Formula	Space group	Case	experimental value	Method	Remark	Result
C12H28NiP2Se4	P21/c	at 3 GPa	-	HSE06	-	calculated direct gap Eg,dir 3.031 eV
SrHOF	P6_3mc	-	-	ωB97X	-	calculated direct gap Eg,dir 11.39 eV
Pb2SeS	P4/mmm	-	PbS0.5Se0.5 (alloy, Fm-3m): band gap = 0.33 eV (300 K)	LDA (VWN)	-	calculated direct gap Eg,dir 0.183 eV
Ga2In3N5	C2/m	-	-	LAK	-	calculated direct gap Eg,dir 1.998 eV
SbNS2Cl6	Immm	at 8 GPa	-	DD-RSH-CAM	-	calculated direct gap Eg,dir 2.660 eV
Ga2Al4N3P3	Cm	-2% (100) biaxial strain	-	AM05	doubtful: the gap is so narrow that the bands may be crossed or inverted	calculated direct gap Eg,dir 0.201 eV
Ca2Cu2ZnO2S2	I4/mmm	-	-	HSE06	-	calculated direct gap Eg,dir 2.556 eV
Ba2La2Cu2Se3S3	Pm	+4.5% (001) biaxial strain, out-of-plane dimension fixed	-	PBEsol	-	calculated direct gap Eg,dir 0.933 eV
Na2HgSnS2Te2	Fmm2	+1.5% axial strain along [001] at fixed cross-section	-	HSE06	-	calculated direct gap Eg,dir 0.943 eV
CS2	P4_2/mnm	pressure: 2 GPa	-	HISS	-	calculated direct gap Eg,dir 3.692 eV
C4H6Cl10Ge4	P-1	keeping the C4H6Cl10Si4 lattice	-	HSE06+D3	-	calculated direct gap Eg,dir 5.378 eV
CaP4	P2_1/c	-	-	PBEsol	-	calculated direct gap Eg,dir 0.820 eV
LuIn2BiTe4	P2/m	keeping the LaIn2BiTe4 lattice	-	HSE06	-	calculated direct gap Eg,dir 0.937 eV
Na2MgH4	I4/mmm	-	-	HSE06	-	calculated direct gap Eg,dir 5.037 eV; shear modulus (VRH average) 24.50 GPa; Hill Young's modulus EH 58.52 GPa; second-order elastic constant C12 12.94 GPa; second-order elastic constant C13 19.27 GPa; second-order elastic constant C33 60.09 GPa
C2N4O4Se3	C2/c	-	-	r²SCANh	-	calculated direct gap Eg,dir 1.843 eV
BeAsP	Pna21	-	-	HSE06	-	calculated direct gap Eg,dir 2.365 eV; harmonic mean of the directional hole effective masses 0.545 m0
KO4Cl	P4_2/nmc	-	KO4Cl (Pnma): band gap = 6.0 eV (approximate value)	r²SCAN+D4	-	calculated direct gap Eg,dir 6.253 eV
LaClAt2	R3m	+3% (0001) biaxial strain	-	HSE06+D3	-	calculated direct gap Eg,dir 2.906 eV; harmonic mean of the directional hole effective masses 0.535 m0
α-MoTe2	-	+1.5% (11-20) biaxial strain	unstrained MoTe2 (P63/mmc): smallest direct gap = 1.06 eV (spectroscopic ellipsometry)	HISS	-	calculated direct gap Eg,dir 1.376 eV
Ti2MoS2Se4	P3m1	keeping the Nb2MoS2Se4 lattice	-	HSE06	-	calculated direct gap Eg,dir 1.271 eV
Mg2Sn3O8	C2/m	-	-	HSE06	-	calculated direct gap Eg,dir 4.448 eV
SrCaY4O8	Amm2	+2.4% (001) biaxial strain, out-of-plane dimension fixed	-	PBEsol	-	calculated direct gap Eg,dir 3.244 eV
C26H12S8	P-1	-	-	HSE06+D3(BJ)	doubtful: the cell may not be fully relaxed	calculated direct gap Eg,dir 2.113 eV
demicheleite-(Br) (BiSBr)	Pnma	+2.4% biaxial strain in the (010) plane	BiSBr (Pnma): smallest direct gap = 2.03 eV (film, photothermal deflection spectroscopy)	GLLB-SC	-	calculated direct gap Eg,dir 3.627 eV